zinc-blende Si0.5Ge0.5 (No. 216)
functional: GGA-PBEsol
volume: 21.5 Å³ per atom

L12 PdPt3, +1.2% [110]/[001] shear strain
functional: EAM (force field)
energy relative to the unstrained cell: 0.550 meV/atom
shear stress: 0.985 GPa

beta-cristobalite SiO2 (No. 122), +1% biaxial strain parallel to (001), zero out-of-plane strain
functional: GW (G0W0@PBE)
calculated band gap: 8.78 eV
experimental value: unstrained SiO2 (phase not stated): band gap 8.8 eV (approximate value)

Ruddlesden-Popper Ba2PbO4, P = 15 GPa
functional: PET-OMat-S (machine-learned potential)
volume: 16.2 Å³ per atom
experimental value: Ba2PbO4 (I4/mmm) at ambient pressure: volume 17.53 Å³/atom (diffraction)

C1 Ge5 (No. 119)
functional: PET-MAD-S 1.6 (machine-learned potential)
volume: 18.8 Å³ per atom

Hf1 N4 Sc3 (No. 221)
functional: MACE-MPA-0 (machine-learned potential)
shear modulus (Hill average): 176.4 GPa
Young's modulus (Hill average): 418.8 GPa
elastic constant C11: 446.2 GPa
elastic constant C12: 111.2 GPa
elastic constant C44: 182.6 GPa

Ba1 Bi1 Li1 (No. 187)
functional: PBE0
calculated band gap: 1.48 eV

CoPd3 (Pm-3m), at 4 GPa
functional: r²SCAN
density of states within about 0.2 eV of the Fermi level: 1.401 states/eV per atom
mean Fermi velocity: 2.715 10⁵ m/s
spin polarisation near the Fermi level: -77.70 %
largest spin moment on one atom: 2.212 μB
experimental value: CoPd3 (phase not stated) at ambient pressure: ordered moment 1.92 μB (for Co, neutron diffraction)

ordered Zr0.5Ti0.5PdSn (No. 115)
functional: PW91
hole mass (harmonic mean over directions): 0.761 m_e

GaAlPAs (R3m)
functional: MS2
hole mass (harmonic mean over directions): 0.267 m_e

rock-salt CdTe (Fm-3m), +0.5% biaxial strain in the (001) plane
functional: LDA
remark: doubtful: it includes the strain energy of another functional's geometry
energy relative to the unstrained cell: 2.224 meV/atom

MnFeGe2O6 (C2/c)
functional: PBE+U
net moment: 0.00 μB per atom

Ba2 Te4 Zr1 (No. 139)
functional: r²SCAN
remark: doubtful
density of states within about 0.2 eV of the Fermi level: 0.074 states/eV per atom

Ba2 Fe1 Nb1 O6 (No. 123), magnetic moments reversed on every other (001) plane
functional: GGA-PBE
calculated band gap: 0.00 eV

Al2 Ga1 In3 N6 (No. 8), under biaxial strain of +2% in the (100) plane
functional: GGA-PBE
volume: 13.7 Å³ per atom

La1 Na1 O6 Ti2 (No. 123)
functional: TPSS
remark: doubtful
hole mass (harmonic mean over directions): 1.242 m_e

3R-WS2, -2.25% biaxial strain parallel to (0001), zero out-of-plane strain
functional: PBE+D3(BJ)
static permittivity: 11.9

Al2 Ir1 Rh1 (No. 123), +2% biaxial strain parallel to (001), zero out-of-plane strain
functional: GGA-PBEsol
lowest optical phonon at the zone centre (negative if imaginary): 114.9 cm⁻¹

ordered ZnS0.75Se0.25 (No. 156)
functional: GW (G0W0@PBEsol)
calculated smallest direct gap: 2.674 eV

Si5 Sn7 (No. 156), P = 1 GPa
functional: PBE+D2
density of states within about 0.4 eV of the Fermi level: 0.194 states/eV per atom

Hf1 Nb1 Se6 Zr1, two-dimensional (2D) nanosheet, biaxially strained in plane by +0.75%
functional: GGA-PBE
remark: doubtful
density of states within about 0.2 eV of the Fermi level: 0.526 states/eV per atom

Sr2HfNbO6 (P4/mmm)
functional: GGA-PBEsol
remark: doubtful: it includes the strain energy of another functional's geometry
energy of formation: -3.16 eV per atom

ordered IrGe0.25Si0.75 (No. 146)
functional: PET-OMat-S (machine-learned potential)
energy of formation: -0.46 eV per atom

Co1 Pd1 Si4 (No. 166)
functional: r²SCAN
lattice constant a: 3.842 Å
lattice constant c: 39.62 Å
density: 5.464 g/cm³
mean distance to the nearest neighbour: 2.325 Å
shortest distance from Co to its first shell of neighbours: 2.219 Å
longest distance from Co to its first shell of neighbours: 2.356 Å